Simulation summary

We ran DFT-LDA on rocksalt BaSe (Fm-3m) and found that its volume is 34.3 Å³ per atom. In the lab, it shows a volume of 35.94 Å³/atom (diffraction).
We ran rigid-ion Morse (force field) on alpha-cristobalite SiO2 and found that its volume is 13.3 Å³ per atom. In experiments on SiO2 (P41212), the volume is 14.35 Å³/atom (diffraction).